First-principles data

[SevenNet-0 (machine-learned potential)] CCuLa2Pt (P4/mmm): shear modulus (Hill average) = 14.50 GPa, Young's modulus (Hill average) = 40.60 GPa, elastic constant C11 = 81.89 GPa, elastic constant C12 = 41.41 GPa, elastic constant C13 = 50.98 GPa, elastic constant C33 = 220.6 GPa
[MACE-MPA-0 (machine-learned potential)] Br2CaCl4SbTl (C2), -3% axial strain in the [001] direction: energy relative to the unstrained cell = 1.063 meV/atom, uniaxial stress, positive in tension = -0.306 GPa
[revTPSS] CaScSe2 (P4/mmm): density of states within about 0.2 eV of the Fermi level = 0.413 states/eV per atom, mean Fermi velocity = 5.687 10⁵ m/s
[HSE06] Al3As4In (Amm2): calculated band gap = 1.87 eV
[PET-OMat-S (machine-learned potential)] Hg2Zn3S2Te3 (R3m): volume = 28.5 Å³ per atom
[HSE06] Al3As3GaSb (P3m1), +1.2% (0001) biaxial strain: calculated band gap = 0.81 eV
[PET-OMat-S (machine-learned potential)] Sc2SeTe (R-3m): lowest optical phonon at the zone centre (negative if imaginary) = 113.3 cm⁻¹
[HISS] CoSi (Pnma): density of states within about 0.4 eV of the Fermi level = 0.188 states/eV per atom
[DD-RSH-CAM] AtClH8N2 (F-43m), external pressure of 3 GPa: calculated smallest direct gap = 6.367 eV
[PBEsol+SOC] MnPPd5 (P4/mmm): density of states within about 0.2 eV of the Fermi level = 0.292 states/eV per atom, largest spin moment on one atom = 3.919 μB, largest orbital moment on one atom, in size = 0.010 μB
[rVV10] CV2 (P-3m1), -1.2% axial strain in the [11-20] direction: volume = 11.0 Å³ per atom [experiment: unstrained CV2 (Pbcn): volume = 10.99 Å³/atom (diffraction)]
[PET-OMat-S+D3(BJ) (machine-learned potential)] β-InSe, +1% axial strain in the [1-100] direction: energy relative to the unstrained cell = 0.486 meV/atom, uniaxial stress, positive in tension = 0.520 GPa
[r2SCAN] Al6Cu2LaY (Amm2): volume = 18.8 Å³ per atom
[EAM (force field)] Au2Pt3 (R-3m): shear modulus (Hill average) = 41.15 GPa, Young's modulus (Hill average) = 114.9 GPa, elastic constant C11 = 237.7 GPa, elastic constant C12 = 150.2 GPa, elastic constant C13 = 147.6 GPa, elastic constant C33 = 309.0 GPa
[PBEsol] Al3NiPt2 (R3m): volume = 16.3 Å³ per atom
[mBEEF] AgAl2Co4Cu (Cmmm), under biaxial strain of +4.5% in the (001) plane, other dimensions fixed: density of states within about 0.2 eV of the Fermi level = 0.427 states/eV per atom, spin polarisation near the Fermi level = -16.35 %, largest spin moment on one atom = 1.653 μB
[LDA] Mg5ZnTe3Se3 (R3): mean electron effective mass = 0.16 electron masses
[HSE06] Al3AsBP3 (Pmm2), +1.5% (001) biaxial strain: calculated smallest direct gap = 1.516 eV
[HISS] AuBa2O6Sc (Fm-3m), same cell size and shape as Ba2YAuO6: calculated band gap = 3.37 eV
[r2SCAN+D3(BJ)] Ca3MgO (Pm-3m), same cell size and shape as Ba3MgO: density of states within about 0.2 eV of the Fermi level = 0.512 states/eV per atom
[LAK] MoSi8VW2 (P4/mmm): volume = 13.4 Å³ per atom
[HSE06] Br6NiRa (R-3m) (remark: without LO-TO splitting): highest zone-center phonon frequency = 284 cm⁻¹
[HSE12s] NaSbS (P21/m): calculated band gap = 0.16 eV
[rMS-RPBEl] CoO6V2 (C2/m): net magnetic moment = 0.33 μB per atom [experiment: saturation moment per atom = 0.5 μB (powder, in a saturating field, 2 K, SQUID-VSM)]